Simulation summary

GaAl2N3 (space group C222) by r²SCAN => first-shell N bond distance (max.) 1.953 Å
CdGeIn2O6 (space group R3) by GGA-PBEsol => calculated lowest direct bandgap 1.170 eV
zinc-blende BeSe (space group F-43m), +2% uniaxial strain along [110], other dimensions held by GGA-PBEsol => lowest q = 0 optical phonon frequency ν_opt (minus sign if imaginary) 487.1 cm-1, mean clamped-ion dielectric constant 6.100, directionally averaged long-wavelength refractive index 2.470; vs experimental value: unstrained BeSe (F-43m): electronic permittivity = 6.1
HfSe6SnZr, nanosheet, both in-plane lattice constants changed by +4.5% by LDA => CBM depth below vacuum 5.7 eV
F8Mg3Zn (space group Pmmm) by SevenNet-l3i5+D3(BJ) (machine-learned potential) (remark: without LO-TO splitting) => highest optical phonon frequency at Γ 512 cm-1
C2HfSi (space group P3m1) by GGA-PBE (remark: doubtful) => hole effective mass (harmonic mean over directions) 3.580 m0
InGa2AlO6 (space group R3) by GGA-PBE => volume 10 Å^3/atom
AlCoNi (space group I4mm) by LDA => magnetic moment 0.2 μ_B/atom
TaNb2P3 (space group Amm2) by GGA-PBEsol => volume 16 Å^3/atom
Ge4SSe3 (space group P21), +2.4% uniaxial strain along [010], other dimensions held by HSE06@PBE => calculated lowest direct bandgap 1.614 eV
S2Se3Sn3Te (space group R3) by GGA-PBEsol => volume 26 Å^3/atom
SC16 AlAs by GGA-PBEsol => volume 21 Å^3/atom; vs experimental value: AlAs (F-43m): volume = 22.67 Å³/atom (diffraction)
HgS (space group P3121), at 2 gigapascals by GGA-PBEsol => volume change -2.823 %
Fe2Ni3Pt3 (space group P-4m2) by GGA-PBEsol => spin polarisation of the electronic states near the Fermi level -56.93 %, maximum atom-resolved spin moment 3.022 μB
K2PtF4 (space group I4/mmm) by MACE-MPA-0 (machine-learned potential) => lowest q = 0 optical phonon frequency ν_opt (minus sign if imaginary) 19.68 cm-1
Ge4NiPtRu2 (space group Pm), [100] axis strained by +2%, remaining dimensions unchanged by AM05 => calculated bandgap 0.0 eV
Al2Mg (space group I4/mmm), at 4 gigapascals by GGA-PBEsol => lowest q = 0 optical phonon frequency ν_opt (minus sign if imaginary) 166.3 cm-1
Ge4HfSi4Ti2Zr (space group C222), under uniaxial strain of +0.75% in the [010] direction by optB88-vdW => DOS within ~0.4 eV of EF 0.372 states/eV per atom
Heusler Co2MnTi, +3.6% shear deformation between [110] and [001] by GGA-PBE => DOS within ~0.2 eV of EF 0.487 states/eV per atom, average vF 2.946 10⁵ m/s, spin polarisation of the electronic states near the Fermi level 60.05 %, maximum atom-resolved spin moment 3.115 μB, ΔE vs. the undeformed cell 5.272 meV per atom, shear stress component 3.729 GPa
As4Br3P3, nanosheet, uniaxial strain of -2.4% parallel to the shortest primitive vector by HSE06@PBE (remark: doubtful) => CBM depth below vacuum 4.1 eV
WTaSe2Te2, sheet by RPBE => DOS within ~0.2 eV of EF 0.385 states/eV per atom
ScInN2 (space group P3m1) by PET-OMAD-S+D3(BJ) (machine-learned potential) => ΔEf -0.9 eV per atom
MoN4Nb2Zr (space group Cm) by PET-OMat-S (machine-learned potential) => ΔEf -0.9 eV per atom
MgOSSr (space group R3m), at 16 gigapascals by GGA-PBE => calculated lowest direct bandgap 2.555 eV